Simulation summary

According to DFT (PBEsol), TaZrGe2Si2 (No. 12) has a volume of 16.2 Å³/atom.
According to MACE-MPA-0 (machine-learned potential), spinel Zn2SiO4 has a volume of 10.1 Å³/atom. Experimentally, Zn2SiO4 (R-3) has a volume of 12.52 Å³/atom (diffraction).
At the DFT-LDA level, RhZrHf2 (No. 123) shows a volume of 18.6 Å³/atom.
According to r2SCAN meta-GGA, yuanjiangite (SnAu) (-2.4% (0001) biaxial strain) has a volume of 22.3 Å³/atom. In the lab, unstrained SnAu (P63/mmc) shows a volume of 22.35 Å³/atom (diffraction).